Q: What does r²SCAN give for Tl3Mg (space group P63/mmc) (+3% uniaxial strain along [11-20])?
A: The mean density of states in a window of roughly ±0.2 eV centred on EF is 0.427 states/eV per atom.

Q: What does r²SCAN give for ordered VSe0.5S0.5 (space group #44)?
A: The average volume per atom is 14.3 Å³/atom.

Task: estimate the HSE06@PBE result for SrAl2HfO6 (space group #155).
Answer: calculated energy gap 5.63 eV

Q: What does LDA give for TiMo (space group #221)?
A: The average volume per atom is 14.9 Å³/atom.

Q: What does HSE06@PBE give for lime (calcia)?
A: The calculated minimum direct band gap is 6.031 eV.
When it is measured, the smallest direct gap is 6.88 eV (NaCl type, single crystal, 2 K, direct gap at X point).

Q: What does HSE06@PBE give for Zn2Hg2S3Se (space group #25)?
A: The calculated minimum direct band gap is 1.183 eV.

Q: What does PET-MAD-S 1.6 (machine-learned potential) give for Ga3Al2Sb2As3 (space group #44)?
A: The average volume per atom is 25.2 Å³/atom.

Task: estimate the LDA result for indium(III) phosphide (InP) (space group #194).
Answer: B0 87 GPa
As measured, InP (F-43m) has a bulk modulus of 71 GPa (from measured elastic constants).